Computed values

Crystal & Space group & Case & Method & Remark & Result & measured \\
\hline
LiAlO2 & Aem2 & - & rigid-ion Morse (force field) & - & volume 9.7 Å³ per atom & LiAlO2 (P41212): volume = 10.52 Å³/atom (diffraction) \\
C48H20I4 & P-1 & - & r2SCAN+D3(BJ) & doubtful & hole mass (harmonic mean over directions) 4.287 m_e & - \\
C10H10Br2N2 & P-1 & at 3 GPa & HISS & doubtful & hole mass (harmonic mean over directions) 2.124 m_e & - \\
orthorhombic YAg4In & Cmmm & - & PBEsol & - & density of states within about 0.2 eV of the Fermi level 0.459 states/eV per atom & - \\
monoclinic C8H4N2S2 & P21/c & P = 3 GPa & HSE06+D3 & doubtful & mean electron mass 4.16 electron masses & - \\
Fe4PtPd3 & P4/mmm & on the lattice of Fe4CoPd3 & r2SCAN & - & net moment 1.76 μB per atom & - \\
tetragonal ZnY2GeN4 & I-42m & - & PBEsol & - & lowest optical phonon at the zone centre (negative if imaginary) 142.3 cm⁻¹; mean electronic relative permittivity 7.041; long-wavelength refractive index (mean over directions) 2.654 & - \\
tetragonal Pb5SSe3Te & I4mm & - & MACE-MPA-0 (machine-learned potential) & - & lowest optical phonon at the zone centre (negative if imaginary) -62.58 cm⁻¹ & - \\
tetragonal CClAs & I4mm & P = 1.5 GPa & r2SCANh & - & calculated smallest direct gap 3.512 eV & - \\
trigonal SrAlGeH & P3m1 & - & PBEsol & - & volume 18.8 Å³ per atom & - \\
tetragonal MnCoFe2 & P4/mmm & +1.5% strain along [001], no Poisson relaxation & rSCAN & - & calculated band gap 0.00 eV & - \\
La2P & I4/mmm & -2.25% biaxial strain in the (001) plane & r2SCAN & - & density of states within about 0.2 eV of the Fermi level 1.157 states/eV per atom; energy relative to the unstrained cell 11.52 meV/atom; mean in-plane stress, positive in tension -3.086 GPa & - \\
RuO4 & C2/c & -0.75% uniaxial strain along [100] & HSE06+D3(BJ) & - & calculated band gap 3.48 eV & - \\
trigonal Hg3SSe2 & P3m1 & -2% strain applied along the [0001] axis & CAM-B3LYP & - & calculated smallest direct gap 2.284 eV & - \\
rutile stannic oxide & - & +3% equibiaxial strain in (100) & AM05 & - & calculated smallest direct gap 0.631 eV & unstrained SnO2 (P42/mnm): band gap = 3.6 eV (bulk) \\
monoclinic LaY4AlO9 & Cm & - & SevenNet-0 (machine-learned potential) & without LO-TO splitting & top optical phonon 791 cm⁻¹ & - \\